Calculated properties

DFT-HSE06 gives orthorhombic Hf2AgN (Cmcm, orthorhombic) (remark: without scattering by electrons; metallic, and in good metals electrons carry most of the heat; the lattice part leaves out scattering by electrons, so may be too high) a κph(300 K) along a from HSE06 Boltzmann transport calculations of 12.03 W/m·K, a phononic thermal conductivity κph parallel to the crystallographic b axis at 300 K from the BTE at the HSE06 level of 3.90 W/m·K, a lattice part of the thermal conductivity parallel to c at 300 K (Boltzmann transport theory, HSE06 hybrid DFT) of 9.57 W/m·K, an orientation-averaged phonon thermal conductivity at 300 K excluding phonon-isotope scattering (BTE with the HSE06 hybrid functional) of 8.69 W/m·K and a phonon thermal conductivity in the direction of highest conductivity at 300 K from HSE06 Boltzmann transport calculations of 12.03 W/m·K. DFT-r2SCAN gives Tm3Rh4Cd (R-3m) an atomic volume of 18.0 Å³/atom. r2SCAN with independent particles and HSE06's gap, at long wavelengths predicts that triclinic Ag2CuAsO4 (P1, triclinic) has a Δn(ω→0) in the IPA of 0.165 and a zero-frequency IPA refractive index n(0) of 2.36. DFT-r2SCAN gives monoclinic HfMoO4 (P2/c, monoclinic) a lowest optical phonon frequency at Γ of 113 cm^-1. r2SCAN+rVV10 predicts that tetragonal CaLa2S4 (I-42d, tetragonal) has a shear elastic modulus of 38 GPa and a modulus of elasticity in tension of 98 GPa. Measurements on CaLa2S4 (I-43d) find a Young's modulus of 95 GPa. DFT-r2SCAN predicts that orthorhombic Sc3FeC4 (Immm, orthorhombic) has an atomic volume of 11.2 Å³/atom. In experiments on Sc3FeC4 (Immm), the volume is 11.16 Å³/atom (293 K, diffraction). Boltzmann equation in PET-OMat, on a structure that the potential relaxed and DFT didn't gives monoclinic Cu2CoSiO5 (C2/c, monoclinic) (temperature: 300, grain: 50) a mean frequency-normalised phonon linewidth at 300 K from MLIP-based Boltzmann transport of 6.21 %, a relative coherence contribution to the lattice thermal conductivity at 300 K (BTE, machine-learned potential) of 34.80 %, a relative weight of the four-phonon channel in the scattering of phonons that carry heat, from MLIP-based Boltzmann transport at 300 K of 11.0 % and a phonon mean-free-path at a normalised accumulated thermal conductivity of 0.5 at 300 K (Peierls–Boltzmann equation, ML interatomic potential) of 3.5 nm. r2SCAN with independent particles and r2SCANh's gap, at long wavelengths predicts that chalcopyrite BeSnAs2 (I-42d, tetragonal) (gap: own, wavelength: 2000, thickness: 500) has a zero-frequency IPA refractive index n(0) of 3.255 and a Δn(ω→0) in the IPA of 0.141. DD-r2SCANH with spin-orbit coupling predicts that monoclinic ordered CuGaTe0.5S1.5 (C2, monoclinic) has a DD-r²SCANH Eg(min. direct) − Eg(fundamental) of 0.00 eV. DFT-r2SCAN predicts that monoclinic Ba3Pd4Tl7 (C2/m, monoclinic) has a net magnetic moment μ of 0.00 μ_B/atom. DFT-r2SCAN predicts that monoclinic LaPO4 (P21/c, monoclinic) has a phononic thermal conductivity κph parallel to the crystallographic a axis at 300 K from the BTE at the r2SCAN level of 4.23 W/m·K, a phonon thermal conductivity along b at 300 K from r²SCAN Boltzmann transport calculations of 3.16 W/m·K, a c-axis κ_lat at 300 K from first-principles Boltzmann transport (r²SCAN) of 3.71 W/m·K, a cutoff MFP giving half of the total lattice thermal conductivity at 300 K by the BTE with the r2SCAN meta-GGA of 19.9 nm, a mean κ_lat at 300 K with no phonon–isotope scattering (r2SCAN phonon BTE) of 3.43 W/m·K and a four-phonon scattering fraction for heat-carrying modes at 300 K from the Boltzmann transport equation with r2SCAN of 7.8 %. When it is measured, the thermal conductivity is 3.61 W/(m K) (polycrystal, 298 K, from thermal diffusivity). DFT-r2SCAN gives hexagonal PbTa3S6 (P63/mcm, hexagonal) a heat of formation of -1.19 eV/atom.